{"compound": "samarium oxide fluoride", "space_group": "Pnma", "method": "r²SCAN", "volume [Å³ per atom]": 13.2}
{"compound": "Cs4Tl2O", "space_group": "R-3m", "method": "r²SCAN", "volume [Å³ per atom]": 41.5}
{"compound": "NaLiSnSe2", "space_group": "C2/m", "method": "r²SCAN+rVV10", "volume [Å³ per atom]": 25.5}
{"compound": "CaAlAsO", "space_group": "P63mc", "method": "r²SCAN", "volume [Å³ per atom]": 18.5}
{"compound": "CsCaTmCl6", "space_group": "P312", "method": "r²SCAN+rVV10", "volume [Å³ per atom]": 34.8}
{"compound": "Rb3ZrF7", "space_group": "Cm", "method": "r²SCAN", "volume [Å³ per atom]": 19.9}
{"compound": "PtP4F12", "space_group": "I-43m", "method": "r²SCAN+rVV10", "volume [Å³ per atom]": 15.2}
{"compound": "Na2NbSe3", "space_group": "P-1", "method": "r²SCAN", "volume [Å³ per atom]": 22.6}
{"compound": "La2FeGa10", "space_group": "I4/mmm", "method": "r²SCAN", "volume [Å³ per atom]": 19.3}
{"compound": "TlHgIF2", "space_group": "P21/m", "method": "r²SCAN+rVV10", "volume [Å³ per atom]": 24.4}
{"compound": "(NH4)2MoS4", "space_group": "Pnma", "method": "r²SCAN+rVV10", "volume [Å³ per atom]": 13.3, "measured": "volume = 13.54 Å³/atom (173 K, diffraction)"}
{"compound": "barium triselenide", "space_group": "Cmcm", "method": "r²SCAN+rVV10", "volume [Å³ per atom]": 33.1, "measured": "BaSe3 (P-421m): volume = 28.15 Å³/atom (diffraction)"}
{"compound": "Y5PdZn4", "space_group": "P4/mmm", "method": "r²SCAN", "volume [Å³ per atom]": 22.4}
{"compound": "Ti3Pd12Ag", "space_group": "P4/mmm", "method": "r²SCAN", "volume [Å³ per atom]": 15.0}
{"compound": "TaNbMo3", "space_group": "C2/m", "method": "r²SCAN", "volume [Å³ per atom]": 16.4}
{"compound": "ZrAgZn2", "space_group": "Cmcm", "method": "r²SCAN", "volume [Å³ per atom]": 17.0}
{"compound": "YAu8In2", "space_group": "C2/m", "method": "r²SCAN", "volume [Å³ per atom]": 19.1}
{"compound": "HfNiSi3", "space_group": "Cmmm", "method": "r²SCAN", "volume [Å³ per atom]": 14.7}
{"compound": "ZrPt7Si2", "space_group": "I4/mmm", "method": "r²SCAN", "volume [Å³ per atom]": 15.8}
{"compound": "Y5Ir4Ag", "space_group": "P4/mmm", "method": "r²SCAN", "volume [Å³ per atom]": 20.7}
{"compound": "ScTi2V", "space_group": "P4/mmm", "method": "r²SCAN", "volume [Å³ per atom]": 18.6}
{"compound": "Hg3HfO2F6", "space_group": "R-3m", "method": "r²SCAN+rVV10", "volume [Å³ per atom]": 14.8}
{"compound": "C28H32N16", "space_group": "P-1", "method": "r²SCAN+rVV10", "volume [Å³ per atom]": 8.9}
{"compound": "RbLi2Be2H7", "space_group": "Pnma", "method": "r²SCAN", "volume [Å³ per atom]": 11.2}